| crystal | space group | system | theory | cell volume per atom [Å^3/atom] | measured |
|---|---|---|---|---|---|
| Zn2CrGe2 | Imm2 | - | PET-OMat-S (machine-learned potential) | 18.0 | - |
| ordered W0.75Mo0.25S2 | Pmm2 | biaxially strained by -3.6% in the (010) plane | PBE+D3(BJ) | 16.3 | - |
| ordered SnS0.25Se0.5Te0.25 | Pmm2 | - | PET-MAD-S 1.6 (machine-learned potential) | 29.0 | - |
| MoAl5 | P6322 | -2% uniaxial strain along [0001] | DFT-r2SCAN | 14.9 | unstrained MoAl5 (P6322): volume 15.43 Å³/atom (diffraction) |